Computed values

Formula  Space group  Case  Method  Remark  Result  experiment
monoclinic ZrO$_{2}$  -  +3% (001) biaxial strain  GGA-PBE  -  largest Zr–ligand distance in the first coordination shell 2.375 Å; lattice strain Δd/d$_{0}$ of the (001) planes -2.437 %  -
ordered W$_{0.5}$Mo$_{0.5}$  Cmmm  P = 6 GPa  GGA-PBEsol  -  volume 15.3 A^3/atom  -
ordered Hf$_{0.5}$Ti$_{0.5}$O$_{2}$  C2/m  -  SevenNet-0+D3(BJ) (machine-learned potential)  -  formation enthalpy -3.32 eV atom⁻¹  HfTiO4 (orthorhombic alpha-PbO2 type, disordered, Pbcn): formation enthalpy = -2034 kJ/mol (powder, 298 K, oxide-melt solution calorimetry with tabulated oxide enthalpies)
K3RbSeTe4  Imm2  -  LDA  doubtful: it includes the strain energy of another functional's geometry  formation enthalpy -0.55 eV atom⁻¹  -